According to CHGNet 0.3.0+D3(BJ) (machine-learned potential), Sb₂S₃ (No. 62) (-1.5% uniaxial strain along [010]) (remark: without LO-TO splitting) has a highest Γ-point phonon frequency of 230 cm⁻¹.
At the DFT (PBEsol) level, Co₂GaAl (No. 123) (+1% uniaxial strain along [110]) (remark: without LO-TO splitting) shows a highest Γ-point phonon frequency of 366 cm⁻¹.
At the SevenNet-0 (machine-learned potential) level, NaLaZr₂O₆ (No. 44) (+3.6% biaxial strain in the (001) plane, other dimensions held) (remark: without LO-TO splitting) shows a highest Γ-point phonon frequency of 687 cm⁻¹.
At the DFT (PBEsol) level, Ti (No. 191) (remark: without LO-TO splitting) shows a highest Γ-point phonon frequency of 225 cm⁻¹.
Experiment gives Se (trigonal, P3121) at ambient pressure a highest zone-centre phonon of 237 cm⁻¹ (A1 Raman). According to PBE+D3, gray selenium (Se) (at 6 GPa) (remark: without LO-TO splitting) has a highest Γ-point phonon frequency of 204 cm⁻¹.
At the MACE-MPA-0 (machine-learned potential) level, Ag₂Na₂Cl₃Br (No. 25) (remark: without LO-TO splitting) shows a highest Γ-point phonon frequency of 177 cm⁻¹.
At the PET-OMat-S (machine-learned potential) level, Mn₃Ru₃Sn₂ (No. 99) (remark: without LO-TO splitting) shows a highest Γ-point phonon frequency of 234 cm⁻¹.
At the DFT (PBEsol) level, Ni₄Al₃In (No. 229) (remark: without LO-TO splitting) shows a highest Γ-point phonon frequency of 316 cm⁻¹.
At the PET-MAD-S 1.6 (machine-learned potential) level, Hg2SSe (P-4m2) (remark: without LO-TO splitting) shows a highest Γ-point phonon frequency of 217 cm⁻¹.
According to DFT (PBE), Ba₂ZrTiO₆ (No. 38) (-2% biaxial strain in the (100) plane) (remark: without LO-TO splitting) has a highest Γ-point phonon frequency of 657 cm⁻¹.
As measured, unstrained InP (zinc blende, F-43m) has a highest zone-centre phonon of 305 cm⁻¹ (single crystal, 300 K, Raman scattering). According to DFT (PBEsol), zinc-blende InP (-1.2% biaxial strain in the (001) plane) (remark: without LO-TO splitting) has a highest Γ-point phonon frequency of 303 cm⁻¹.
At the DFT-LDA level, a sheet of InTe (-1% biaxial strain in its plane) (remark: without LO-TO splitting) shows a highest Γ-point phonon frequency of 215 cm⁻¹.